monoclinic indium osmium oxide InOsO4 (P2/c); r2SCAN meta-GGA; volume 11.8 Å³/atom
monoclinic yttrium manganese oxide Y3MnO6 (P2/c); r2SCAN+U; largest atomic moment 3.25 μB; magnetisation 0.00 T; lead of parallel spins over the best other order -9 meV per magnetic atom
monoclinic lithium copper vanadium oxide Li2CuVO4 (Pc); r2SCAN+U; volume 10.8 Å³/atom
trigonal zinc tungsten nitride ZnWN2 (P3m1); HSE06 hybrid DFT; theoretical band gap 0.51 eV
Ba2LaTi3H3O6 (P4/mmm); r2SCAN meta-GGA; volume 12.6 Å³/atom
monoclinic Rh2OS2 (P21/m); r2SCAN+rVV10; formation energy -0.62 eV/atom
Sb4Te3Se3 (Cm); diffusion Monte Carlo on cohesion (with LDA's fixed nodes); cohesive energy by diffusion Monte Carlo 2.81 eV per atom
orthorhombic Y2Mn2Ni intermetallic (Cmce); r2SCAN meta-GGA (remark: not an altermagnet); spin polarisation of a current along its best direction 0.00 %; largest altermagnetic splitting 0.00 eV; mean altermagnetic splitting 0.000 eV
monoclinic Al6O10 (C2/m); r2SCAN meta-GGA; theoretical band gap 3.39 eV
τ-boride Co20Ti3B6; r2SCAN meta-GGA; largest atomic moment 1.52 μB; magnetisation 0.95 T; size of the spin polarisation at Fermi level 24 %; lead of parallel spins over the best other order 62 meV per magnetic atom [experiment: Co20Ti3B6 (phase not stated): saturation moment per atom = 0.469 μB (4.2 K, at 1.8 T)]
triclinic Ge2N (P1); r2SCAN meta-GGA; volume 16.7 Å³/atom
monoclinic potassium indium sulfide KIn5S8 (C2/m); r2SCAN meta-GGA; volume 24.0 Å³/atom
tetragonal calcium iodide CaI2 (P42/mnm); diffusion Monte Carlo on cohesion (with LDA's fixed nodes, against r2SCAN); correction by diffusion Monte Carlo to the cohesive energy 0.03 eV per atom
monoclinic strontium yttrium aluminum oxide Sr6Y2Al4O15 (C2); r2SCAN meta-GGA; shear modulus 59 GPa; Young's modulus 148 GPa
Bi2O3 (I4/m), no spin; r2SCAN meta-GGA; volume 29.5 Å³/atom [experiment: Bi2O3 (P-421c): volume = 16.91 Å³/atom (diffraction)]
MgB8H6 (C2/m); HSE06 hybrid DFT; theoretical least direct gap 3.53 eV
double perovskite IrNiLa2O6; r2SCAN+U; volume 12.4 Å³/atom
monoclinic nickel molybdenum oxide NiMo2O7 (C2/c); r2SCAN+U+rVV10; volume 11.2 Å³/atom
GaV4O10 (C2/m); r2SCAN meta-GGA; density 3.72 g/cm³; energy above competing phases 192 meV/atom; cohesive energy 5.65 eV/atom; states at Fermi level 0.14 per eV per atom
tetragonal Mn3MgGeSe2 (P4/nmm); r2SCAN meta-GGA; volume 22.3 Å³/atom
Ag2HfVO5 (R-3); r2SCAN+U; density 5.88 g/cm³; energy above competing phases 70 meV/atom; states at Fermi level 0.04 per eV per atom
Ca2ZrCrC2N2 (P63/mmc); r2SCAN meta-GGA; shear modulus 117 GPa; Young's modulus 281 GPa
V2GaSn (I4/mmm), species: V2Ga V3Ga; r2SCAN meta-GGA; energy given off on taking up solid V3Ga 0 eV per formula unit of V₃Ga; mass that the first step takes up as V3Ga 38.3 %
rhombohedral aluminum zirconium selenide AlZr2Se6 (R-3m); r2SCAN+rVV10; magnetic moment 0.00 μB/atom